Crystal & Space group & Theory & Calculated bandgap energy [eV] & lab value \\
\hline
rubidium silver indium bromide (RbAgInBr$_6$) & C2, No. 5 & hybrid DFT (HSE06) & 1.16 & - \\
RbRuS2 & C2/c & hybrid DFT (HSE06) & 0.97 & - \\
Ag$_2$GaBSe$_4$ & I$\bar{4}$, No. 82 & hybrid DFT (HSE06) & 1.94 & - \\
Ni-Rh-Zn compound NiRh$_4$Zn & C2/m, No. 12 & hybrid DFT (HSE06) & 0.00 & - \\
Ba2ZnTeO6 & Fm-3m & hybrid DFT (HSE06) & 2.62 & Ba2ZnTeO6 (12-layer polytype, R-3m): band gap = 3.52 eV (powder, UV-visible absorption) \\
chromium iridium telluride (Cr$_2$IrTe$_6$) & C2/m, No. 12 & hybrid DFT (HSE06) & 0.00 & - \\
Ca-Pt-Bi compound Ca$_3$PtBi$_2$ & Pnma, No. 62 & hybrid DFT (HSE06) & 0.23 & - \\
rubidium uranium tin sulfide (Rb$_3$USn$_2$S$_6$) & C2/m, No. 12 & hybrid DFT (HSE06) & 1.69 & - \\
potassium calcium neptunium fluoride (K$_2$CaNpF$_8$) & I$\bar{4}$m2, No. 119 & DFT (r2SCAN) & 1.77 & - \\
zinc iron selenide (Zn$_4$FeSe$_5$) & R3m, No. 160 & hybrid DFT (HSE06) & 2.55 & - \\
monoclinic Tl₂Ca₂US₆ & C2/m, monoclinic & hybrid DFT (HSE06) & 2.20 & - \\
sodium indium chromium fluoride (Na$_2$InCrF$_8$) & Cmmm, No. 65 & r²SCAN+U & 3.51 & - \\